Task: estimate the PET-OMat-S (machine-learned potential) result for W₃MoO₁₂ (P4mm, no. 99) (+2% (001) biaxial strain).
Answer: volume 14.7 Å³/atom

Task: estimate the SevenNet-0 (machine-learned potential) result for Ti₃Pt₃GeSi₂ (P6̄, no. 174).
Answer: bulk modulus B 171 GPa

Task: estimate the DFT-PBEsol result for Na₂TaNbO₆ (R3, no. 146).
Answer: ΔEf -2.67 eV/atom

Q: What does DFT-PBEsol give for tetrataenite (FeNi) (uniaxial strain ∥ [110]: -3%)?
A: The computed E_gap is 0.00 eV.

Task: estimate the optB88-vdW result for Ge₅Se₄Te (C2/m, no. 12) (remark: doubtful: the gap is so narrow that the bands may be crossed or inverted).
Answer: computed smallest direct gap 0.131 eV

Q: What does DFT (LDA) give for Ti₃C₂Al (P6₃/mmc, no. 194)?
A: The density of states N(E) averaged over approximately EF ± 0.4 eV is 0.314 states/eV per atom.

Task: estimate the PBE+D3(BJ) result for LiTi₃O₆ (P3̄m1, no. 164).
Answer: volume 10.7 Å³/atom

Task: estimate the PBE0 result for cubic GeTe (Fm-3m).
Answer: computed E_gap 1.14 eV
Experiment gives GeTe (R3m) an optical gap of 0.8 eV (crystalline, approximate absorption edge, probably Burstein-shifted above the true gap).

Task: estimate the DFT-r2SCAN result for NaBiHf₂O₆ (Fm3̄m, no. 225).
Answer: ΔEf -2.78 eV/atom

Q: What does DFT (LDA) give for wurtzite GaN (P63mc) (remark: without LO-TO splitting)?
A: The highest Γ-point phonon frequency is 698 cm⁻¹.
When it is measured, the highest zone-centre phonon is 692 cm⁻¹ (300 K, inelastic x-ray scattering).

Q: What does SevenNet-0 (machine-learned potential) give for Hg₂Cd₂S₃Se (P3m1, no. 156) (-0.5% (112̄0) biaxial strain)?
A: The volume is 27.4 Å³/atom.

Task: estimate the DFT-PBEsol result for Ru4Ir3 (P3m1) (-1.5% uniaxial strain along [11-20]).
Answer: strain averaged over the two transverse directions 0.363 %

Q: What does PW91 give for a 2D sheet of PtO₂ (platinum dioxide) (-1.6% in-plane biaxial strain)?
A: The elastic strain energy is 8.242 meV atom⁻¹ and the average in-plane stress (tensile positive) is -2.886 N/m.

Q: What does r²SCAN+D3(BJ) give for Pt5SSe6Te3 (P3m1) (-1% biaxial strain in the (0001) plane)?
A: The density of states N(E) averaged over approximately EF ± 0.4 eV is 0.306 states/eV per atom, the elastic strain energy is 1.636 meV atom⁻¹ and the average in-plane stress (σxx + σyy)/2 (tensile > 0) is -1.319 GPa.

Q: What does PW91 give for Zr4PtZn (C2/m) (+2% biaxial strain in the (001) plane)?
A: The volume is 20.7 Å³/atom.

Q: What does DFT (LDA) give for Zn₂InSc₃O₈ (R3̄m, no. 166)?
A: The electron effective mass m* is 0.35 mₑ.

Task: estimate the RPBE result for Sn₂Ge₅Si (P3m1, no. 156).
Answer: density of states N(E) averaged over approximately EF ± 0.2 eV 0.093 states/eV per atom

Q: What does DFT-HSE06 give for a 2D sheet of Sn₂SSe (remark: doubtful: the k-points may have missed a band edge, or a crossing of bands)?
A: The computed smallest direct gap is 1.556 eV.

Q: What does DFT-PBE give for α-quartz silica (P3₂21, no. 154) (remark: doubtful: it includes the strain energy of another functional's geometry)?
A: The energy difference ΔE with respect to the Ima2 phase is 4.96 meV atom⁻¹.

Q: What does DFT-r2SCAN give for Ga₂B₃P₅ (Imm2, no. 44) (uniaxial strain ∥ [001]: +2.4%)?
A: The electron effective mass m* is 0.33 mₑ.

Task: estimate the revPBE+D3(BJ) result for a 2D sheet of CaCl₂ (calcium chloride).
Answer: computed E_gap 5.89 eV

Q: What does mBJ give for ScGa₃O₆ (Cm, no. 8) (under biaxial strain of +3% in the (001) plane, other dimensions fixed)?
A: The electron effective mass m* is 0.40 mₑ.

Q: What does DFT-PBE give for MnTiP₂ (P3̄m1, no. 164)?
A: The ΔEf is -0.84 eV/atom.

Task: estimate the PET-MAD-S 1.6 (machine-learned potential) result for Pb₂CGe (R3m, no. 160).
Answer: ΔEf 0.97 eV/atom